Calculated properties

## PbTl₂TeCl₂ (space group I4/mmm, #139)
DFT-HSE06 results
calculated E_gap: 1.52 eV

## titanium dioxide-OI (space group Pbca, #61)
HSE06+D3 results
calculated E_gap: 3.72 eV
expt.: band gap 3.0 eV (brookite)

## lithium nickel titanium oxide Li₄Ni₃Ti₂O₉ (space group C2/m, #12)
DFT-HSE06 results
calculated E_gap: 3.66 eV

## SnGeSeS (space group R3m)
DFT-HSE06 results
calculated E_gap: 0.44 eV

## aluminum tungsten oxide Al₂WO₆ (space group P4₂/mnm, #136)
DD-r2SCANH with spin-orbit coupling results
calculated E_gap: 3.89 eV

## ZnCd₂Mg₄Li₁₄Si₇Te₂₈ (space group Cm, #8)
DFT-HSE06 results
calculated E_gap: 2.10 eV

## Na2ThAs2 (space group P-3m1)
r2SCAN+rVV10 results
calculated E_gap: 1.60 eV

## Na9Be3B10O21(BO3) (space group R3)
DFT-HSE06 results
calculated E_gap: 4.85 eV

## tin tantalum oxide SnTa₂O₆ (space group Pc, #7)
DFT-r2SCAN results
calculated E_gap: 2.59 eV

## iron chromium tungsten nitride Fe₃Cr₃W₈N₁₆ (space group P-3m1, #164)
DFT-HSE06 results
calculated E_gap: 0.00 eV

## TiGeCl6 (space group R3)
DD-RSH-CAM with spin-orbit coupling results
calculated E_gap: 3.43 eV

## beta-lead fluoride
DD-r2SCANH with spin-orbit coupling results
calculated E_gap: 6.91 eV
expt.: band gap 5.0 eV (CaF2 type, approximate)

## tantalum silicide TaSi (space group Pnma, #62)
DFT-r2SCAN results
calculated E_gap: 0.00 eV

## CaAg4Al8Si (space group P4mm)
DFT-r2SCAN results
calculated E_gap: 0.00 eV

## strontium aluminate (SrAl₂O₄) (space group C2, #5)
G0W0 with spin-orbit coupling results
calculated E_gap: 7.26 eV
expt.: SrAl2O4 (P21): optical gap 6.5 eV (onset of fundamental absorption in VUV spectra)

## titanium tin oxide TiSn₉O₂₀ (space group C2/m, #12)
DFT-r2SCAN results
calculated E_gap: 2.21 eV